[HSE06@PBE] orthorhombic AlRbO2 (Pna21), -3% biaxial strain in the (001) plane: calculated lowest direct bandgap = 5.602 eV
[PBEsol] monoclinic Al5Ga3Sr2 (P2): lattice parameter a = 6.213 Å, unit-cell edge length b = 6.230 Å, lattice parameter c = 6.305 Å, mass per unit volume = 4.036 g/cm3, nearest-neighbor distance averaged over all atoms = 2.744 Å, lattice parameter β (conventional cell) = 118.9 °
[PBE] InGa3O6 (R-3): atomic volume = 11 Å^3/atom
[PBEsol] rhombohedral LiAsF6 (R-3), +2.25% shear strain between [11-20] and [1-100] (remark: without LO-TO splitting): top zone-centre optical mode = 665 cm-1 [lab value: unstrained LiAsF6 (R-3): highest zone-centre phonon 712 cm⁻¹ (powder, infrared absorption)]
[PBE] InGaCdO4 (R3m): mass per unit volume = 6.467 g/cm3, nearest-neighbor distance averaged over all atoms = 2.064 Å, lattice parameter a = 3.425 Å, lattice parameter c = 27.38 Å, average of the 4 shortest interatomic distances from the Cd site = 2.180 Å
[PBEsol] FeAlF5 (Immm), +1.5% uniaxial strain along [010]: atomic volume = 12 Å^3/atom [lab value: unstrained FeAlF5 (Immm): volume 11.71 Å³/atom (diffraction)]
[r²SCAN] tetragonal NbPbBa2O6 (P4/mmm): atomic volume = 16 Å^3/atom
[PBEsol] Co3Cu (I4/mmm), -0.8% biaxial strain in the (110) plane: lattice parameter a = 3.503 Å, lattice parameter c = 6.935 Å, mass per unit volume = 9.381 g/cm3, nearest-neighbor distance averaged over all atoms = 2.458 Å, shortest center-to-vertex distance in the Co coordination polyhedron = 2.458 Å, longest Co bond length in the first coordination shell = 2.495 Å
[PBEsol] PbTe, two-dimensional structure: ionization potential = 4.5 eV
[HSE06] WMoSe4, sheet: calculated band gap = 2.1 eV
[PBEsol+D3(BJ)] tetragonal LiRbS (P4/nmm): electron effective mass = 0.32 m_e
[HSE06@PBE] monoclinic In2GeSiO7 (Cm): calculated band gap = 4.2 eV
[PBE] MnFeO2 (I41/amd): electronic density of states near the Fermi level (within about 0.2 eV) = 0.703 states/eV per atom, spin polarisation near the Fermi level = -45.74 %, highest spin moment of any atom = 4.136 μ_B
[PBE] rhombohedral Sn2CdMgO6 (R3), at 16 GPa: calculated lowest direct bandgap = 2.160 eV
[BLYP] tetragonal SnNbPb2O6 (P4/mmm): ΔEf = -1.8 eV atom⁻¹
[PBE+rVV10L] Ta2SiSe2, two-dimensional structure, on the lattice of Ta2SiS2: electronic density of states near the Fermi level (within about 0.2 eV) = 0.330 states/eV per atom
[PBE+D3(BJ)] trigonal PtSTe (P3m1) (remark: doubtful): average electron speed at the Fermi level = 4.593 10⁵ m/s, Drude plasma frequency for light polarized in the basal plane = 3.288 eV, ab-plane ρ × λ = 26.94 10⁻¹⁶ Ω m²
[PET-OMAD-S (machine-learned potential)] trigonal Sn3SeTe2 (P-3m1), -2.25% biaxial strain in the (0001) plane: minimum optical phonon frequency ω_min at the Γ point (imaginary modes negative) = 24.19 cm-1
[r²SCAN] Ba4InNbO8 (C2/m), at 6 GPa (remark: doubtful): electron effective mass = 2.30 m_e
[PBE] rhombohedral Al2Ga3SbAs4 (R3m): atomic volume = 25 Å^3/atom
[PBE] orthorhombic Li2GeO3 (Cmc21), +0.5% biaxial strain in the (010) plane (remark: without LO-TO splitting): top zone-centre optical mode = 762 cm-1
[PBE] monoclinic Sn2Au3Ni3 (Pm), -0.5% biaxial strain in the (001) plane: atomic volume = 16 Å^3/atom
[SevenNet-l3i5 (machine-learned potential)] rhombohedral AlGaIn2O6 (R3): Hill-averaged shear modulus GH = 77.21 GPa, VRH Young's modulus = 202.7 GPa, elastic stiffness constant C11 = 311.7 GPa, elastic stiffness constant C12 = 144.1 GPa, elastic stiffness constant C13 = 109.5 GPa, elastic stiffness constant C33 = 280.5 GPa
[r²SCAN] HfZrGe2O8 (I-4), -3% biaxial strain in the (001) plane, other dimensions held (remark: doubtful): electron effective mass = 1.26 m_e